At the LDA level, SrPb2(PF6)F5 [#1] shows a V/N of 15.2 Å3/atom.
At the r2SCAN+rVV10 level, PdPt2I6 [#14] shows a V/N of 33.0 Å3/atom.
According to r2SCAN+rVV10, SiP2 [P2] has a V/N of 18.2 Å3/atom. In the lab, SiP2 (Pa-3) shows a volume of 15.28 Å³/atom (diffraction).
At the a learned potential, which relaxed it where DFT didn't level, Ag7Fe2O2Cl9 [#71] shows a relaxed volume (MLIP only) of 19.40 Å3/atom, a formation energy after relaxation with a machine-learned potential only of -0.835 eV atom⁻¹ and an E_hull (ML potential only, no DFT relaxation) of 44 meV per atom.
At the r2SCANh level, HfTi2O6 [P-3] shows a calculated smallest direct band-gap energy E_g,dir of 4.29 eV and a mass density of 6.27 g/cc.
According to HSE06, FeOsO4 [#13] has an electronic band gap at the HSE06 level of 1.20 eV.
At the r2SCAN level, Pb2FeCl2F4 [#139] shows a mass density of 6.18 g/cc, an energy of cohesion of 3.88 eV atom⁻¹ and a DOS at the Fermi level of 0.248 per eV per atom.
At the r2SCAN+rVV10 level, AgV2O2F5 [#139] shows a V/N of 11.8 Å3/atom.
At the r2SCAN level, La8Sb3I8 [#164] shows a maximum atomic magnetic moment μ_max of 0.34 Bohr magnetons, a saturation magnetisation μ_0M_s of 0.03 T, an absolute DOS spin polarization at E_F of 12 % and a FM stabilisation energy against the most favourable competing order of 0.0 meV per magnetic atom.
According to r2SCAN, Ra3MoO6 [#2] has a total magnetic moment per atom of 0.00 μB per atom.
At the r2SCAN+rVV10 level, BaOs2Ge2 [#139] shows a ΔH_f of -0.20 eV atom⁻¹.
According to r2SCAN, Li6BeSiH4 [#139] has a bulk elastic modulus of 37 GPa.
According to r2SCAN+rVV10, RaBaBr4 [#141] has a total magnetic moment per atom of 0.00 μB per atom.
At the r2SCAN level, MgMn2Ni3Sb3 [#44] shows a maximum atomic magnetic moment μ_max of 3.91 Bohr magnetons, a saturation magnetisation μ_0M_s of 0.59 T, an absolute DOS spin polarization at E_F of 31 % and a FM stabilisation energy against the most favourable competing order of 37 meV per magnetic atom.
According to r2SCAN+U, NaMnVO4 [#2] has a maximum atomic magnetic moment μ_max of 4.10 Bohr magnetons, a saturation magnetisation μ_0M_s of 0.00 T and a FM stabilisation energy against the most favourable competing order of -7 meV per magnetic atom.
At the r2SCAN+U level, KCr3O8 [#12] shows a maximum atomic magnetic moment μ_max of 2.30 Bohr magnetons, a saturation magnetisation μ_0M_s of 0.00 T and a FM stabilisation energy against the most favourable competing order of -6 meV per magnetic atom.